Calculated properties

HfVO4 (hafnium vanadium oxide) (space group P-421m), +2% biaxial strain in the (001) plane by PBE -> magnetic moment 0.2 μ_B/atom
K2MnF6 (space group Fm-3m) by PBEsol -> magnetic moment 0.3 μ_B/atom
Li2MnVF7 (lithium manganese vanadium fluoride) (space group Imma) by r2SCAN -> magnetic moment 0.3 μ_B/atom
Co5Ni3SiGe3 (space group P3m1) by RPBE -> magnetic moment 0.1 μ_B/atom
SbFeO2F2 (space group C2/c), at 6 GPa by HSE03 -> magnetic moment 0.0 μ_B/atom
HfWTi2O8 (space group Cmm2) by PBE -> magnetic moment 0.2 μ_B/atom
Pd2Fe3 (space group I4/mmm) by r2SCAN -> magnetic moment 1.9 μ_B/atom
ReSTe, isolated sheet, on the lattice of NbSTe by PBE (remark: doubtful) -> magnetic moment 0.0 μ_B/atom
Mn3Ru3In2C2 (manganese ruthenium indium carbide) (space group P4mm) by PBEsol -> magnetic moment 0.7 μ_B/atom
tetragonal La2CoO4 (space group I4/mmm), +2% uniaxial strain along [100] by PW91 -> magnetic moment 0.3 μ_B/atom
manganese diboride (space group P6/mmm) by vdW-DF-cx (remark: not the ground state) -> magnetic moment 0.6 μ_B/atom [experimental value: saturation moment per atom 0.0833 μB (AlB2 type, bulk magnetic measurements)]
CrMoO6 (chromium molybdenum oxide) (space group P4/mmm) by PBE -> magnetic moment 0.0 μ_B/atom
Fe-Co compound FeCo3 (space group Pm-3m) by WC -> magnetic moment 1.8 μ_B/atom
Sr5Ti4CrO15 (space group Cmmm) by r2SCAN -> magnetic moment 0.1 μ_B/atom
Mn6ZnSnC2 (space group P4/mmm), +3.6% uniaxial strain along [100], other dimensions held by PBEsol -> magnetic moment 0.9 μ_B/atom [experimental value: unstrained MnSn0.166667Zn0.166667C0.333333 (alloy, Pm-3m): saturation moment per atom 0.192 μB (1.8 K, isothermal magnetization M(H))]
B2 MnZn by PBEsol -> magnetic moment 0.0 μ_B/atom
CoMnAs2 (cobalt manganese arsenide) (space group Pmn21), at 12 GPa by PBE -> magnetic moment 0.2 μ_B/atom
sodium ferrate(V) (space group Pmn21), +1.6% biaxial strain in the (001) plane by LDA+U -> magnetic moment 0.4 μ_B/atom
Ru6PbGe (ruthenium lead germanide) (space group P-6m2) by optB88-vdW -> magnetic moment 0.0 μ_B/atom
Li3CrP2O8 (space group C2/m) by PBE+U -> magnetic moment 0.2 μ_B/atom
SrYFe2O5 (strontium yttrium iron oxide) (space group I4/mmm) by r2SCAN -> magnetic moment 0.0 μ_B/atom
Co-Pd compound CoPd (space group P-6m2), on the lattice of CoAg by PBE -> magnetic moment 1.1 μ_B/atom [experimental value: unstrained CoPd (alloy, Fm-3m): saturation moment per atom 1.165 μB (magnetic induction)]
Cs2Mn3GeF12 (space group R-3m) by PBE+U -> magnetic moment 0.3 μ_B/atom
Co-Cu compound Co2Cu3 (space group R-3m) by PBEsol -> magnetic moment 0.6 μ_B/atom
Pt-Pd-Ni compound PtPd2Ni (space group Pmm2) by PBEsol -> magnetic moment 0.4 μ_B/atom
Y-Fe-Cu compound YFeCu (space group Imma), +2% biaxial strain in the (001) plane by PBEsol -> magnetic moment 0.5 μ_B/atom
HfZr2VN4 (hafnium zirconium vanadium nitride) (space group Pmm2), -2.4% uniaxial strain along [010] by PBE -> magnetic moment 0.2 μ_B/atom
TiTaO4 (titanium tantalum oxide) (space group Cmmm) by WC -> magnetic moment 0.1 μ_B/atom
Mg4VN4 (space group P-43m), spins ferromagnetic by LAK -> magnetic moment 0.1 μ_B/atom
Fe-Co-Pd compound Fe2CoPd5 (space group P4/mmm), +0.75% biaxial strain in the (100) plane by BLYP -> magnetic moment 1.2 μ_B/atom
La2FeAlO6 (lanthanum iron aluminum oxide) (space group Fm-3m), at 6 GPa by LAK (remark: doubtful: the run may have ended in a false, metastable or unconverged electronic or spin state) -> magnetic moment 0.2 μ_B/atom
TiAlSc2O6 (titanium aluminum scandium oxide) (space group R32) by PBE -> magnetic moment 0.1 μ_B/atom